Simulation summary

* Pd2Ni3In2 in C2/m, monoclinic, +1.5% shear, axes [100] and [010]: HSEsol calculated band gap 0.0 eV
* MnCo2Sn in I4/mmm, tetragonal: BLYP (remark: not the ground state; doubtful: it includes the strain energy of another functional's geometry) E_f 0.2 eV/atom [observed: MnCo2Sn (Fm-3m): formation enthalpy = -62.41 kJ/mol (powder, 298 K, high-temperature direct synthesis calorimetry)]
* Sb2SSe2 in P-3m1, trigonal, at the lattice parameters of In2SSe2: HSE12 calculated band gap 0.2 eV [observed: Sb2SSe2 (alloy, Pnma): band gap = 1.25 eV (nanostructure, optical absorption)]
* ZrTaV2O6 in R3, rhombohedral: BEEF-vdW magnetic moment per atom 0.5 μ_B/atom
* CoAlY in Pnma: r2SCAN density of states within about 0.4 eV of the Fermi energy 0.685 states/eV per atom
* Mg4S2I3Br in Cm: PET-OMat-S+D3(BJ) (machine-learned potential) volume per atom 25 Å3/atom
* CTe2 in P42/mnm, at 0.5 GPa: r²SCAN+D3(BJ) volume per atom 34 Å3/atom
* Ge5MoRh4 in P4/mmm, tetragonal: r2SCAN density of states within about 0.2 eV of the Fermi energy 0.605 states/eV per atom